Crystal; Space group; Case; Theory; Remark; Result; experiment
KV3Sb5; P6/mmm; compare: mixture; RPBE; -; "volume calculated with the RPBE functional 28.61 Å³ per atom; energy of formation E_f at the RPBE level -0.248 eV per atom; largest atomic magnetic moment calculated with the RPBE functional 0.55 μB"; -
B16 Li5 Nd1 O28; P1; compare: mixture; RPBE; 4f levels left out; "volume calculated with the RPBE functional 10.65 Å³ per atom; energy of formation E_f at the RPBE level -2.329 eV per atom"; -
Zr2CuSb3 (zirconium copper antimonide); P-4m2; compare: mixture; RPBE; -; "volume calculated with the RPBE functional 22.84 Å³ per atom; energy of formation E_f at the RPBE level -0.448 eV per atom"; volume 22.51 Å³/atom (diffraction)
Fe2B3; P63/mmc; compare: mixture; RPBE; -; "volume calculated with the RPBE functional 8.01 Å³ per atom; energy of formation E_f at the RPBE level -0.206 eV per atom"; -
Bi2 Pt1 Se4 Te1; P3m1; compare: mixture; RPBE; -; "volume calculated with the RPBE functional 36.59 Å³ per atom; energy of formation E_f at the RPBE level -0.332 eV per atom"; -
Mg-Pd-Al compound Mg6PdAl2; P-62m; compare: mixture; RPBE; -; "volume calculated with the RPBE functional 20.44 Å³ per atom; energy of formation E_f at the RPBE level -0.186 eV per atom"; -